DFT results

r2SCAN gives C2 K1 Rb1 in Pnma, no. 62 a me* of 1.21 m₀.

HSE06 gives the Cd1 O4 Zn3 (100) surface in I-42m, no. 121 (11.7-Å-thick slab) a calculated direct band gap of 1.514 eV. In the lab, Cd1 O4 Zn3 (alloy, P63mc) shows a band gap of 2.46 eV (film, near-band-edge luminescence).

PBEsol predicts that a (11-20) slab of Cs1 F6 Pt1 (~8 Å thick, indexed on the ordered crystal's axes) has a unit-cell parameter a of 5.336 angstrom, a unit cell dimension b of 7.039 angstrom, an avg. NN distance rNN of 2.044 angstrom and a vertical height h between the lowest and highest atoms of 6.702 angstrom.

PBEsol predicts that a S_N center (site 2 of 2) in N1 Ta1 W1 in P31m, no. 157 (1 of 9 replaced) has an energy of substitution of 3.20 eV.

PBEsol gives Ba2AgZn3 in Fmmm a unit-cell parameter a of 8.868 angstrom, a unit cell dimension b of 9.212 angstrom and a lattice parameter c of 15.93 angstrom.

PBEsol predicts that an As_Te center in Li2 O6 Pd1 Te1 in R3, no. 146 (1 of 4 replaced) has a calculated maximum gap around the Fermi energy of 1.798 eV and a calculated HOMO-LUMO energy gap ΔEHL of 0.000 eV.

r2SCAN predicts that a Niᵢ× center in Ca1 Cu4 Ni1 in P-6m2, no. 187 (periodic cell with 36 atoms) has a largest displacement magnitude among host-lattice atoms of 0.878 angstrom.

r2SCAN predicts that the Pt3 Si4 Zr2 (110) surface in Cmce, no. 64 (5.1-Å-thick slab) has a workfunction of 4.54 eV.

HSE03 predicts that a v_C× center in C1 Ge1 Hf1 Zr1 in P-6m2, no. 187 (periodic cell with 32 atoms) has a near-Fermi-level density of states (DOS, window half-width ≈ 0.4 eV) of 0.380 states/eV per atom.

PBEsol gives Co1 Cu2 in P-6m2, no. 187 a compression modulus of 190 GPa.

BEEF-vdW gives a Ge_V× center (site 1 of 4) in Ge1 V6 W1 in Amm2, no. 38 (periodic cell with 32 atoms) a near-Fermi-level density of states (DOS, window half-width ≈ 0.4 eV) of 0.870 states/eV per atom.

optPBE-vdW gives an Ir_Zr× center in Ga5 Ir1 Zr3 in P31m, no. 157 (vs. pure elements, 27 atoms/cell) (remark: doubtful: it includes the strain energy of another functional's geometry) a formation energy E_f of 1.96 eV.